1. InAl3SbAs3 in Pmm2: PBEsol+D3(BJ) volume 24.9 Å³ per atom
2. Ta2Ni3 in P4/nmm: LDA volume 12.8 Å³ per atom
3. Hf6Co4Cu5Au in Amm2, under 16 GPa: PBEsol volume 14.0 Å³ per atom
4. LiNbIrAl in P-42m, (100) plane strained biaxially by -1.6%: PET-MAD-S 1.6 (machine-learned potential) volume 14.5 Å³ per atom
5. Cs3Rb3Bi2 in P3m1, (0001) plane strained biaxially by -0.8%: PET-OMAD-S (machine-learned potential) volume 51.8 Å³ per atom
6. CaAgBr4 in I4/mcm: r²SCAN volume 29.0 Å³ per atom
7. GdSH in P4/nmm, at 4 GPa: PBEsol volume 14.6 Å³ per atom
8. Co4Ag3 in R-3m, -0.75% uniaxial strain along [11-20]: PBEsol volume 13.2 Å³ per atom
9. IrPdSi in P4/nmm: SevenNet-l3i5 (machine-learned potential) volume 14.5 Å³ per atom
10. TiV2W in Immm, (100) plane strained biaxially by -2%: MACE-MPA-0 (machine-learned potential) volume 14.6 Å³ per atom
11. CaIrGaSn in Cmc2_1, under 1 GPa: PBEsol volume 19.9 Å³ per atom
12. AlAg2Cu5 in C2/m: EAM (force field) volume 14.2 Å³ per atom
13. Fe3Al2Sn in P-3m1: LDA volume 12.1 Å³ per atom
14. NbP2 in C2/m, (010) plane strained biaxially by -2%: HSE06 volume 15.3 Å³ per atom
15. Li2Ti7Nb6O30 in P3, uniaxial strain ∥ [1-100]: -3%: HSE06 volume 11.6 Å³ per atom
16. ScAsO4 in P21/c: r²SCAN volume 10.4 Å³ per atom
17. Zr3Si5C8 in P3m1: PET-OMAD-S (machine-learned potential) volume 12.5 Å³ per atom
18. NiCu in Pm-3m: r²SCAN volume 10.9 Å³ per atom
19. SrCr2O5 in P2_1/m: r²SCAN volume 12.8 Å³ per atom
20. CrCoPt6 in P4mm, (001) plane strained biaxially by +2%: PBEsol volume 14.5 Å³ per atom
21. Zr4Ta2SiC4 in C2/m, under 4 GPa: r²SCAN volume 14.3 Å³ per atom
22. A15 V3Si in Pm-3n, +1.5% uniaxial strain along [111]: PBEsol volume 12.6 Å³ per atom [measured: unstrained V3Si (Pm-3n): volume 13.30 Å³/atom (diffraction)]
23. LuAlB2O6 in R-3: SevenNet-0 (machine-learned potential) volume 9.6 Å³ per atom
24. HfTi4C5 in R-3m: PBEsol volume 10.4 Å³ per atom
25. HfInSe2 in R-3m: PET-OMat-S (machine-learned potential) volume 28.0 Å³ per atom
26. TaWS2Te2 in P3m1, (0001) plane strained biaxially by -2.4%: r2SCAN+D3(BJ) volume 21.2 Å³ per atom
27. ZnIn2CdF6 in P4/mmm, under 3 GPa: LDA volume 14.2 Å³ per atom
28. ScGa5B2N8 in P3m1: PBEsol volume 10.4 Å³ per atom
29. ScRuZn5 in P4/mmm, -1.2% biaxial strain in the (001) plane: PBEsol volume 16.2 Å³ per atom
30. Sc6Ni2Ga3Sn in I4mm: r²SCAN volume 18.3 Å³ per atom
31. Hg2Be3Se3Te2 in Cm: HSE06 volume 23.5 Å³ per atom
32. Ag7Cu3 in C2/m: r²SCAN volume 15.6 Å³ per atom